| compound | symmetry | case | functional | result | experiment |
|---|---|---|---|---|---|
| HfFe₃Ba₄O₁₂ | No. 204 | - | r²SCAN | largest atomic moment 3.05 μB; magnetisation 0.54 T; lead of parallel spins over the best other order 10.9 meV per magnetic atom | - |
| Ga₃Fe₅Co₄O₁₆ | No. 6 | - | r²SCAN+U | energy of formation -1.71 eV/atom | - |
| LiAgCrO4 | Cmcm | - | r²SCAN | density 4.46 g/cm³; energy above competing phases 37 meV/atom; cohesive energy 4.38 eV/atom | - |
| TcMnBa₂O₆ | No. 194 | - | r²SCAN+U | largest atomic moment 2.53 μB; magnetisation 0.00 T | - |
| CuLuPbSe₃ | No. 63 | - | rev-vdW-DF2 | net moment 0.00 μB/atom | - |
| Bi₅La₃Se₁₂ | No. 8 | - | r²SCAN+rVV10 | volume 30.7 Å³/atom | - |
| CuAu-type BiLi | - | no spin | r²SCAN | shear modulus 11 GPa; Young's modulus 29 GPa | - |
| V₂MgO₄ | No. 14 | - | r²SCAN+U | volume 10.3 Å³/atom | V2MgO4 (Fd-3m): volume 10.66 Å³/atom (diffraction) |
| AlCaC₃ | No. 191 | - | r²SCAN+rVV10 | net moment 0.00 μB/atom | - |
| cubic CdCsCl₃ | No. 221 | - | r²SCAN | density 4.02 g/cm³; energy above competing phases -20 meV/atom; cohesive energy 2.92 eV/atom | CdCsCl3 (P63/mmc): density 3.96 g/cm³ (single crystal, measured density) |
| GdCu2 | Imma | - | GGA-PBE | density 8.53 g/cm³; energy above competing phases -39 meV/atom; cohesive energy 3.83 eV/atom; states at Fermi level 0.67 per eV per atom | - |
| Pd₅Ti₃ | No. 123 | - | r²SCAN | net moment 0.00 μB/atom | - |